Computed values

1. WP2 (space group C2/m), -3% uniaxial strain along [100]: DFT (r2SCAN) a 8.228 Å, unit cell dimension b 3.200 Å, c-axis length 7.494 Å, density 9.417 g/cm³, average distance from each atom to its closest neighbor 2.364 Å, shortest P–neighbor distance in the first coordination shell 2.157 Å [measured: WP2 (alpha, monoclinic OsGe2-type, C2/m): a = 8.49, b = 3.162, c = 7.456 Å (single crystal, single-crystal X-ray diffraction, on the paper's own axes); unstrained WP2 (α, C2/m): density = 9.3 g/cm³]
2. chalcopyrite GaAgTe2, +3.6% [100]/[001] shear strain: GLLB-SC calculated bandgap 0.7 eV [measured: unstrained GaAgTe2 (chalcopyrite, I-42d): band gap = 1.32 eV (300 K)]
3. cinnabar (HgS): PBEsol on HSE06 bands + SOC μ_n (directional avg., T = 300 K) 47.08 cm²/(V s), μ_e,ab (300 K) 39.17 cm²/(V s), μ_n (∥ c, T = 300 K) 62.91 cm²/(V s), 300 K electron mobility averaged within the strain plane 39.17 cm²/(V s), mobility of electrons along the normal to the strained plane at T = 300 K 62.91 cm²/(V s) [measured: electron mobility = 45 cm²/(V s) (cinnabar (α, hexagonal)), electron mobility = 10 cm²/(V s) (cinnabar, single crystal, in the basal plane, 300 K, natural crystal, maximum value), electron mobility = 45 cm²/(V s) (α, along c)]
4. Ba2SrMgZn2Se6 (space group C2/m): DFT (PBEsol) static dielectric constant ε_0 13
5. trigonal SnNa2STe2 (space group P3m1, No. 156): PET-OMAD-S (machine-learned potential) second-order elastic constant C11 41.73 GPa, second-order elastic constant C12 33.85 GPa, second-order elastic constant C13 21.01 GPa, second-order elastic constant C33 52.21 GPa, second-order elastic constant C44 18.85 GPa
6. InAl5AsSb5 (space group P3m1), -1.5% biaxial strain in the (11-20) plane: hybrid DFT (HSE06) out-of-plane strain normal to (11-20) 0.973 %
7. Rb6Au4BrCl (space group I4/mmm): PET-OMat-S (machine-learned potential) formation energy -0.8 eV/atom
8. rhombohedral Cd4MgSe5 (space group R3m, No. 160), (0001) in-plane biaxial strain of +2.4%, no out-of-plane cell relaxation: hybrid DFT (HSE06) (remark: without LO-TO splitting) highest-frequency Γ mode without LO–TO splitting 286 cm-1
9. tetragonal ZnCdMg2S4 (space group P-4m2, No. 115): DFT (PBEsol) electron band mass 0.20 m_0
10. tetragonal InRhIrHf (space group I-4m2, No. 119): hybrid DFT (HSE06) calculated bandgap 0.0 eV
11. chalcopyrite BeGeN2: DFT (PBEsol) θ_D from the mean sound velocity 852.1 K
12. TiS3 (space group Cmcm): HSEsol calculated minimum direct band gap 0.937 eV [measured: TiS3 (P21/m): band gap = 1.0 eV]
13. rhombohedral V2TiC2 (space group R-3m, No. 166): hybrid DFT (HSE06) DOS near E_F (about ±0.2 eV) 0.224 states/eV per atom
14. Cs2Ag2TiS4 (space group C222): DFT-LDA atomic volume 26 A^3/atom [measured: Cs2Ag2TiS4 (P42/mcm): volume = 27.35 Å³/atom (153 K, diffraction)]
15. orthorhombic Ga3AgSc2 (space group Pmm2, No. 25), at a pressure of 8 GPa: BLYP DOS near E_F (about ±0.2 eV) 0.579 states/eV per atom
16. tetragonal AgCaSrBa2 (space group P4/mmm, No. 123): r2SCAN+SOC formation energy -0.1 eV/atom
17. triclinic MgNaBO3 (space group P-1, No. 2): hybrid DFT (HSE06) calculated bandgap 5.9 eV
18. monoclinic C2ZnN2S2 (space group P2_1/c, No. 14): HSE06+D3(BJ) formation energy 0.1 eV/atom
19. tetragonal Ga5ZnY (space group P4/mmm, No. 123): HISS lowest Γ-point phonon frequency excluding acoustic modes (imaginary reported as negative) 46.46 cm-1
20. cubic ZnSc3S (space group Pm-3m, No. 221): DFT (PBEsol) DOS near E_F (about ±0.2 eV) 0.558 states/eV per atom, modulus of rigidity (Hill average) 50.61 GPa, VRH Young's modulus 125.4 GPa, second-order elastic constant C11 208.7 GPa, second-order elastic constant C12 15.62 GPa, second-order elastic constant C44 31.84 GPa
21. orthorhombic Al2In2AsSb3 (space group Pmm2, No. 25): DFT (PBEsol) formation energy -0.1 eV/atom
22. trigonal MgRaPH (space group P3m1, No. 156), +1% isotropic strain within the (0001) plane: HSEsol calculated minimum direct band gap 2.919 eV, E(ε) − E(0) 1.502 meV/atom, ⟨σ_∥⟩ (tension positive) 1.145 GPa
23. trigonal IrPbRbH6 (space group P3m1, No. 156): DFT (PBEsol) (remark: without LO-TO splitting) highest-frequency Γ mode without LO–TO splitting 2024 cm-1
24. MgGa2Se4 (space group P-42m): PET-OMAD-S (machine-learned potential) formation energy -0.7 eV/atom
25. orthorhombic Ca2BaS3 (space group Immm, No. 71): hybrid DFT (HSE06) atomic volume 27 A^3/atom
26. tetragonal PdFe2Mn (space group I4/mmm, No. 139): MACE-MPA-0 (machine-learned potential) (remark: not the ground state; doubtful: it relaxed to a cell whose proportions differ from the given one's by over 8%) atomic volume 13 A^3/atom
27. B1 MgTe, at a pressure of 0.5 GPa: hybrid DFT (HSE06) calculated minimum direct band gap 3.066 eV [measured: MgTe (F-43m) at ambient pressure: band gap = 3.6 eV]
28. hexagonal Ga3ZnSr3Si2 (space group P-62m, No. 189): TM DOS near E_F (about ±0.2 eV) 0.367 states/eV per atom
29. monoclinic Pt2Sn2S3Se5 (space group Pm, No. 6): optPBE-vdW calculated bandgap 0.9 eV
30. KRbPdH2 (space group Cmcm): rev-vdW-DF2 calculated bandgap 1.0 eV
31. trigonal Ga3Sc2YN6 (space group P-3m1, No. 164): rMS-RPBEl hole effective mass m_h* harmonically averaged over directions 0.503 m_0
32. BaAgInSn2 (space group Imm2): DFT (r2SCAN) EPC constant λ 0.495, electron mean free path λ (300 K) 6.853 nm